1. LaCuAu2 (space group I4/mmm): vdW-DF-C09 E_form -0.35 eV per atom
2. tetragonal AlCuNi2 (space group I4/mmm), ε_biax = +1% in the (001) plane, all other strains zero: r2SCAN softest optical mode frequency at q = 0 (negative if unstable) 190.9 cm⁻¹
3. cubic AlRu2Nb (space group Fm-3m), +1% uniaxial deformation along [111]: HSE06 (remark: doubtful) calculated Eg 0.25 eV
4. cubic SnMgF6 (space group Fm-3m): r2SCAN softest optical mode frequency at q = 0 (negative if unstable) -49.92 cm⁻¹, average high-frequency dielectric constant 1.881, n_avg (long-wavelength limit, mean over directions) 1.371, double refraction (ne − no) 0.000
5. trigonal Zr3C2N (space group P-3m1): HSE12s calculated Eg 0.00 eV
6. β-Y2Si2O7 (space group C2/m): PBEsol G_Hill 59.50 GPa, Hill Young's modulus EH 157.0 GPa, polycrystalline Poisson's ratio ν (Hill average) 0.319, longitudinal sound velocity vl (polycrystalline) 7.458 km/s, transverse elastic wave velocity in the polycrystal 3.842 km/s, θD^el 545.4 K; vs expt.: shear modulus 65 GPa, Young's modulus 170 GPa, Poisson's ratio 0.32
7. trigonal Mn2CaP2 (space group P-3m1), +1.5% uniaxial deformation along [0001]: PBEsol (remark: without LO-TO splitting) top zone-centre optical mode 405 cm⁻¹
8. cubic Ru3Ir (space group Pm-3m): BLYP electronic density of states near the Fermi level (within about 0.2 eV) 0.975 states/eV per atom, average Fermi velocity 6.268 10⁵ m/s